compound, symmetry, case, method, remark, calculated VBM–CBM gap [eV], expt.
triclinic SnMgS₃, "P1, no. 1", -, GW (G0W0@PBE), -, 1.70, -
tetragonal WV, "I4₁/amd, no. 141", ε_biax = -1.5% in the (001) plane, PBEsol, -, 0.00, -
orthorhombic LiC, "Immm, no. 71", ε_biax = -1% in the (001) plane, HSE06@PBE, -, 4.57, -
LaCl, R-3m, -, r2SCAN+D3(BJ), -, 0.00, -
tetragonal AlGa₂As₃, "P4̄m2, no. 115", "(110)-plane biaxial strain: +4.5%, cell clamped out of plane", PBE+D3(BJ), doubtful: the gap is so narrow that the bands may be crossed or inverted, 0.08, -
2H-tungsten diselenide, "P6₃/mmc, no. 194", ε_biax = +1.5% in the (0001) plane, GFN1-xTB (tight binding), -, 1.36, unstrained WSe2 (P63/mmc): band gap = 1.22 eV (indirect)
alpha-quartz silica, "P3₂21, no. 154", -, PBE0, -, 8.28, "band gap = 8.9 eV (hexagonal, direct)"
InAl2P3, P3m1, -, PBEsol, -, 1.17, -
tetragonal Sn₂CaBaO₆, "P4/mmm, no. 123", constrained to the BaPbSn₂O₆ lattice, HSE06@PBE, -, 2.70, -
monoclinic PtHfS₄, "P2/m, no. 10", "(100)-plane biaxial strain: +2%, cell clamped out of plane", PBE0@PBE, -, 1.86, -
hexagonal ordered Ge₁.₅Si₁.₅N₄, "P6̄, no. 174", +1% uniaxial deformation along [0001], PBE, -, 3.21, -
rhombohedral ordered ZnS₀.₅Se₀.₅, "R3m, no. 160", -, PBE, -, 1.50, -
cubic TiHfPb₂O₆, "Fm3̄m, no. 225", ε_biax = -2.25% in the (001) plane, HSE06, "doubtful: the step to a band edge, which was taken from another method's bands, may not hold here", 3.84, -
3R beta-CuCNS, "R3m, no. 160", -, GW (G0W0@PBE), -, 3.20, "band gap = 3.6 eV (beta, hexagonal (rhombohedral), powder, UV-visible absorption)"
beta-silicon carbide, -, -, B3PW91, -, 2.80, "band gap = 2.2 eV (3C, 298 K)"
ordered PtSe₀.₅Te₀.₅, -, two-dimensional (2D) nanosheet, HSEsol, -, 0.00, -